{"formula": "orthorhombic Gd₂GeSi", "sg": "Amm2", "xc": "DFT (PBEsol)", "magnetic moment per atom [Bohr magnetons per atom]": 3.62}
{"formula": "tetragonal AsNbS₄", "sg": "I-4", "case": "in the SbNbS₄ lattice", "xc": "DFT (PBEsol)", "calculated minimum direct band gap [eV]": 0.526}
{"formula": "hexagonal NiRhCo₂P₂", "sg": "P-62m", "case": "at 10 GPa", "xc": "DFT (PBE)", "average volume per atom [Å³/atom]": 11.2}
{"formula": "trigonal VSiCSn", "sg": "P3m1", "xc": "SevenNet-l3i5 (machine-learned potential)", "C11 [GPa]": 179.5, "C12 [GPa]": 121.1, "C13 [GPa]": 123.9, "C33 [GPa]": 292.5, "C44 [GPa]": -66.06}
{"formula": "HfSSe", "case": "ultrathin sheet", "xc": "DFT-LDA", "remark": "doubtful", "electron affinity [eV]": 5.25}
{"formula": "HfO₂", "case": "ultrathin sheet", "xc": "WC", "calculated VBM–CBM gap [eV]": 4.74}
{"formula": "tetragonal Al₂Ti₃La₃C₂", "sg": "P4mm", "xc": "PET-OMat-S (machine-learned potential)", "minimum optical phonon frequency ω_min at the Γ point (imaginary modes negative) [1/cm]": -39.16}
{"formula": "zircon-type YAsO4", "sg": "I41/amd", "case": "+1.6% uniaxial strain along [100], other dimensions held", "xc": "PBE0@PBE", "calculated VBM–CBM gap [eV]": 6.32}
{"formula": "layered hexagonal ScN", "xc": "GW (G0W0 from PBE)", "calculated minimum direct band gap [eV]": 2.223, "experiment": "ScN (rock-salt, Fm-3m): smallest direct gap 2.1 eV"}
{"formula": "rhombohedral Ge₃Si", "sg": "R3m", "case": "-1.5% (0001) biaxial strain", "xc": "DFT (PBEsol)", "energy difference ΔE with respect to the unstrained lattice [meV per atom]": 6.038, "average in-plane stress (σ_xx + σ_yy)/2 (tensile > 0) [GPa]": -2.903}
{"formula": "trigonal HgCdSSe", "sg": "P3m1", "case": "+0.75% strain applied along the [11-20] axis", "xc": "Stillinger-Weber (force field)", "remark": "without LO-TO splitting", "highest optical phonon frequency at Γ [1/cm]": 357}
{"formula": "trigonal ZnCd₇S₈", "sg": "P3m1", "xc": "PET-OMat-S (machine-learned potential)", "average volume per atom [Å³/atom]": 25.4}
{"formula": "tetragonal PtMn₃N", "sg": "P-4m2", "case": "-3.6% (001) biaxial strain", "xc": "DFT (PBEsol)", "average volume per atom [Å³/atom]": 10.8, "experiment": "unstrained PtMn3N (Pm-3m): volume 12.53 Å³/atom (diffraction)"}
{"formula": "tetragonal Ga₃Ta₂", "sg": "P4/m", "xc": "BLYP", "density of states N(E) averaged over approximately E_F ± 0.2 eV [states/eV per atom]": 0.509}
{"formula": "rhombohedral PdRuSi₄", "sg": "R-3m", "case": "in the RuCoSi₄ lattice", "xc": "SCAN", "density of states N(E) averaged over approximately E_F ± 0.2 eV [states/eV per atom]": 0.314}
{"formula": "trigonal FeMnTe₂", "sg": "P-3m1", "xc": "r2SCAN meta-GGA", "average Fermi velocity [10⁵ m/s]": 4.094, "largest local magnetic moment (spin contribution) [μB]": 3.994}
{"formula": "WC-type HfN", "xc": "PET-OMAD-S (machine-learned potential)", "C44 [GPa]": 91.75}
{"formula": "monoclinic NaKH₂Te₂", "sg": "Pm", "case": "+3.6% strain applied along the [010] axis", "xc": "PET-MAD-S 1.6 (machine-learned potential)", "average volume per atom [Å³/atom]": 27.7}
{"formula": "orthorhombic AlIn₂AsSb₂", "sg": "F222", "case": "ε_biax = +3% in the (001) plane, all other strains zero", "xc": "DFT-LDA", "density of states N(E) averaged over approximately E_F ± 0.2 eV [states/eV per atom]": 0.419}
{"formula": "rock-salt LuBi", "sg": "Fm-3m", "case": "+1.6% uniaxial strain along [111]", "xc": "MACE-MPA-0 (machine-learned potential)", "energy difference ΔE with respect to the unstrained lattice [meV per atom]": 1.210, "tension-positive uniaxial stress [GPa]": 0.817}
{"formula": "MnCuCd2", "sg": "P4/mmm", "case": "on the lattice of MnCuZn2", "xc": "DFT (PBE)", "⟨d_NN⟩ [Å]": 2.619, "average distance from the Cd site to its 12 nearest neighbors [Å]": 2.659}
{"formula": "trigonal AlGaN₂", "sg": "P3m1", "case": "-2% (0001) biaxial strain", "xc": "DFT (PBEsol)", "minimum optical phonon frequency ω_min at the Γ point (imaginary modes negative) [1/cm]": 176.0}
{"formula": "rhombohedral Ru₄SiGe₃", "sg": "R3", "case": "in the Co₄SiGe₃ lattice", "xc": "SevenNet-l3i5 (machine-learned potential)", "isotropic shear modulus μ (Hill approximation) [GPa]": 100.8, "E_VRH [GPa]": 277.7, "C11 [GPa]": 512.5, "C12 [GPa]": 310.2, "C13 [GPa]": 306.0, "C33 [GPa]": 538.4}
{"formula": "cubic BiIn", "sg": "Fm-3m", "xc": "PET-OMat-S (machine-learned potential)", "average volume per atom [Å³/atom]": 31.9, "experiment": "BiIn (P4/nmm): volume 29.88 Å³/atom (diffraction)"}
{"formula": "rhombohedral AlScO₃", "sg": "R3c", "xc": "HSE06 hybrid DFT", "calculated VBM–CBM gap [eV]": 6.68}
{"formula": "tetragonal MgHg₄SeTe₄", "sg": "I-4", "case": "-1.5% strain applied along the [110] axis", "xc": "DFT-LDA", "calculated VBM–CBM gap [eV]": 0.00}
{"formula": "trigonal Al₂ScInN₄", "sg": "P3m1", "xc": "PET-MAD-S 1.6 (machine-learned potential)", "C44 [GPa]": 56.25}
{"formula": "orthorhombic Ni₂Au", "sg": "Immm", "xc": "DFT (PBEsol)", "minimum optical phonon frequency ω_min at the Γ point (imaginary modes negative) [1/cm]": 138.0}
{"formula": "Ag5PS4Cl2", "sg": "Amm2", "case": "-0.8% biaxial strain in the (010) plane", "xc": "DFT (PBE)", "energy difference ΔE with respect to the unstrained lattice [meV per atom]": 0.606, "average in-plane stress (σ_xx + σ_yy)/2 (tensile > 0) [GPa]": -0.473}
{"formula": "trigonal Bi₂TeSe", "sg": "P3m1", "case": "+1.5% strain applied along the [11-20] axis", "xc": "PET-OMAD-S+D3(BJ) (machine-learned potential)", "energy difference ΔE with respect to the unstrained lattice [meV per atom]": 0.537, "tension-positive uniaxial stress [GPa]": 0.395}
{"formula": "orthorhombic IrTiO₄", "sg": "Pmmm", "xc": "rSCAN", "remark": "doubtful: it includes the strain energy of another functional's geometry", "formation energy [eV atom⁻¹]": -2.14}
{"formula": "tetragonal HgK₂F₂Cl₂", "sg": "I4/mmm", "xc": "PBE0@PBE", "calculated minimum direct band gap [eV]": 5.707}